Simulation summary

According to rev-vdW-DF2, cobalt triphosphide skutterudite has an elastic modulus C33 of 324 GPa, an elastic modulus C44 of 113 GPa and an elastic modulus C66 of 113 GPa.
In experiments on YTaO4 (P2/c), the band gap is 5.1 eV (powder, absorption edge and luminescence excitation). According to hybrid DFT (HSE06), M'-YTaO4 (space group P2/c) (on the r2SCAN structure) has a calculated band-gap energy of 5.70 eV.
At the RPBE level, tricobalt tetroxide (space group #227) shows a calculated band-gap energy of 0.43 eV.
At the PBE+U level, calcium tungsten oxide (space group #88) shows a highest Γ-point phonon frequency including LO-TO splitting of 890 1/cm.
Measurements on Na2W2O7 (Cmce) find a static permittivity of 8.1 (ceramic, microwave frequency). According to revPBE+D3, Na2W2O7 (space group Cmce) (remark: D3 may have made this false) has an εs of 9.2.
Measurements on Ga3SmK3B12S12I (P6322) find a volume of 21.05 Å³/atom (293 K, diffraction). According to r2SCAN+D4, Ga3SmK3B12S12I (space group #182) has a volume per atom of 20.7 Å^3/atom.
According to vdW-DF2, Heusler SnVNi2 (space group #225) (remark: in its own antiferromagnetic order) has a magnetic moment of 0.00 Bohr magnetons per atom.
At the DFT (r2SCAN) level, tetragonal Pb2CsBr5 shows a formation enthalpy of -1.35 eV per atom.
According to DFT (r2SCAN), Ag2WO4 (space group Pnn2) has a highest Γ-point phonon frequency including LO-TO splitting of 895 1/cm.
Measurements on Co (P63/mmc) find a C33 of 358.1 GPa (hcp, single crystal, 298 K), a C44 of 76 GPa (hexagonal, 298 K) and a C66 of 70.6 GPa (hexagonal, single crystal, 298 K). According to BEEF-vdW, hcp Co (space group P63/mmc) has an elastic modulus C33 of 383 GPa, an elastic modulus C44 of 89.7 GPa and an elastic modulus C66 of 87.2 GPa.
At the DFT (r2SCAN) level, beta-cadmium diphosphide (space group #96) shows a cohesive energy of 2.82 eV per atom.
Experiment gives Ti5Si3 (P63/mcm) a bulk modulus of 140 GPa (single crystal, Hill average of elastic constants measured by resonance). According to vdW-DF2, pentatitanium trisilicide (space group #193) has a K0 of 123 GPa.
As measured, Tl3AsSe3 (R3m) has a C11 of 33.9 GPa (acoustic velocity). According to vdW-DF-cx, thallium arsenic selenide (space group #160) has an orientation-averaged shear modulus G of 8.11 GPa, an isotropic Young's modulus of 22.0 GPa, an orientation-averaged Poisson's ratio of 0.355, an elastic modulus C11 of 34.7 GPa, an elastic modulus C12 of 18.0 GPa and an elastic modulus C13 of 21.6 GPa.
At the r2SCAN-L level, CdI2-type zirconium diselenide shows a volume per atom of 26.7 Å^3/atom.
As measured, Ni13Nd3B2 (P6/mmm) has a volume of 13.14 Å³/atom (diffraction). At the r2SCAN0 level, Ni13Nd3B2 (space group #191) shows a volume per atom of 13.4 Å^3/atom.
Measurements on Sn3ZnCs2Se8 (P212121) find a volume of 32.44 Å³/atom (293 K, diffraction). At the vdW-DF-cx level, Sn3ZnCs2Se8 (space group #19) shows a volume per atom of 31.7 Å^3/atom.
At the hybrid DFT (HSE06) level, Cs2Ba3(P2O7)2 (space group P212121) shows a calculated minimum direct band gap of 6.50 eV.
When In3La (Pm-3m) is measured, a = 4.739 Å. According to r2SCAN0, In3La (space group #221) has a cell length a of 4.754 angstrom.
According to revPBE+D3, CdCl2-type cobalt(II) chloride (remark: D3 may have made this false) has an ε∞ of 6.49.
Measurements on TlCl (Pm-3m) find a = 3.84 Å. According to BLYP, TlCl (space group Pm-3m) has a cell length a of 4.018 angstrom.
At the r2SCAN with independent particles and G0W0's gap, at 589 nm level, magnesium thiogallate (space group #15) (with r2SCAN cell and atomic positions) shows an index of refraction of 2.28 and a birefringence of 0.0575.
Measurements on Bi2Te3 (R-3m) find a formation enthalpy of -77.4 kJ/mol (298 K). According to r2SCAN+rVV10, rhombohedral bismuth(III) telluride (space group #166) has a formation enthalpy of -0.27 eV per atom.
As measured, TiN (Fm-3m) has a C44 of 163 GPa (cubic). According to r2SCAN0, rocksalt titanium mononitride (space group #225) (remark: perhaps far from converged in the k-mesh) has an elastic modulus C33 of 677 GPa, an elastic modulus C44 of 190 GPa and an elastic modulus C66 of 190 GPa.
At the hybrid DFT (HSE06) level, ZnCr2O4 (space group Fd-3m) (on the r2SCAN+U structure) (remark: on the structure from r²SCAN+U, of the electrons alone, at long wavelengths) shows an index of refraction of 2.09 and a birefringence of 0.000.
Experiment gives CuSe (P63/mmc) a = 3.94, c = 17.25 Å (klockmannite, approximately B18 type, subcell; superstructure a'=12a). According to DFT (PBEsol), klockmannite CuSe (space group P63/mmc) has a cell length a of 3.960 angstrom and a lattice parameter c of 17.179 angstrom.
When Ge3N4 (phase not stated) is measured, the formation enthalpy is -61.9 kJ/mol (298 K). At the revPBE+D3 level, γ-germanium(IV) nitride (space group #227) shows a formation enthalpy of -0.05 eV per atom.
In experiments on Al2Ca3Si3O12 (Ia-3d), the shear modulus is 108.9 GPa (cubic garnet, single crystal, Brillouin spectroscopy), the Poisson's ratio is 0.234 (295 K, Voigt-Reuss-Hill average of measured elastic constants), the C11 is 322 GPa (295 K, Brillouin scattering) and the C12 is 91.2 GPa (grossular, garnet, single crystal, 298 K, 99 mol% grossular). According to HSE06+D3, Al2Ca3Si3O12 garnet has an orientation-averaged shear modulus G of 113 GPa, an isotropic Young's modulus of 279 GPa, an orientation-averaged Poisson's ratio of 0.237, an elastic modulus C11 of 338 GPa, an elastic modulus C12 of 96.0 GPa and an elastic modulus C13 of 96.0 GPa.
At the DFT-LDA level, TaFe2 (space group P63/mmc) shows a magnetic moment of 0.09 Bohr magnetons per atom.
As measured, Ta2Al (P42/mnm) has a formation enthalpy of -34.2 kJ/mol (298 K, Knudsen effusion mass spectrometry). At the r2SCAN+D3 level, σ-Ta2Al (space group P42/mnm) shows a formation enthalpy of -0.30 eV per atom.
At the hybrid DFT (HSE06) level, Tl3CuNb2Se12 (space group P21/c) (remark: it relaxed far from the starting structure) shows a calculated band-gap energy of 1.80 eV.
Experiment gives UB4 (P4/mbm) a formation enthalpy of -245.6 kJ/mol (298 K). At the PET-OMATPES (a learned potential that was trained on r2SCAN), at its own relaxed structure and not DFT's level, uranium tetraboride (space group #127) shows a formation enthalpy of -0.55 eV per atom.
At the HISS level, EuLi2GeS4 (space group #121) (with r2SCAN cell and atomic positions) shows a calculated minimum direct band gap of 2.85 eV.